Relaxed structures from a DFT study of Pt on Si's site in SiC (F-43m)

They can include metastable forms and reference structures, such as a clean host or a free molecule. Learned potentials proposed many of the starting structures, and made any amorphous part.

A periodic cell (C36PtSi35), relaxed in DD-RSH-CAM with forces of up to 0.13 eV/Å left:
72
Lattice="0 -4.3567 8.7134 8.7134 0 4.3567 -4.3567 8.7134 0" pbc="T T T"
Pt 0.006 0.005 0.004
C -1.085 3.255 1.088
C 1.211 1.145 1.196
Si 2.217 -0.016 2.21
Si 0 2.179 2.197
Si -2.178 4.353 2.176
Si 2.184 4.361 2.182
Si 0.003 6.526 2.177
C 1.097 -1.089 3.276
C -1.088 1.093 3.276
C 3.291 1.09 3.291
C 1.099 3.277 3.272
C -1.09 5.442 3.263
C 3.266 5.462 3.272
C 1.077 7.622 3.264
Si 0.007 4.355 4.349
Si 0.003 0.005 4.356
Si 4.363 -0.001 4.371
Si -2.176 2.185 4.358
Si 2.185 2.181 4.36
Si 6.512 2.184 4.361
Si 4.352 4.372 4.358
Si -2.176 6.532 4.356
Si 2.155 6.535 4.354
C 3.269 -1.095 5.446
C 1.095 1.088 5.446
C -1.071 3.267 5.425
C 3.267 3.276 5.448
C -3.268 5.442 5.432
C 1.082 5.441 5.447
C 5.446 5.456 5.449
C 5.439 1.092 5.457
C 3.157 7.569 5.557
Si 0.001 -2.179 6.514
Si 4.362 -2.172 6.538
Si 2.179 -0.007 6.534
Si 0.003 2.177 6.53
Si 4.349 2.183 6.536
Si -2.15 4.372 6.499
Si 2.176 4.358 6.536
Si 6.506 0.019 6.57
Si 4.36 6.537 6.556
C -3.155 3.215 7.523
C 1.092 -1.109 7.622
C 5.425 -1.083 7.643
C -1.074 1.074 7.623
C 3.263 1.086 7.622
C 1.087 3.263 7.621
C 5.444 3.265 7.623
C -1.083 5.444 7.609
C 3.263 5.438 7.633
Si 2.205 -2.178 8.706
Si 6.527 -2.175 8.713
Si 0.009 -0.015 8.713
Si 4.35 0.004 8.721
Si -2.155 2.173 8.72
Si 2.175 2.172 8.707
Si -0.007 4.355 8.7
Si 4.353 4.351 8.711
C 5.421 -3.268 9.781
C 3.275 -1.077 9.811
C 7.622 -1.079 9.791
C 1.092 1.081 9.802
C 5.446 1.091 9.8
C -1.076 3.261 9.805
C 3.26 3.263 9.794
Si 4.358 -2.177 10.895
Si 6.536 0.004 10.891
Si 4.348 2.178 10.875
Si 2.143 4.343 10.86
C 7.504 -3.204 11.866
C 5.435 -1.071 11.981
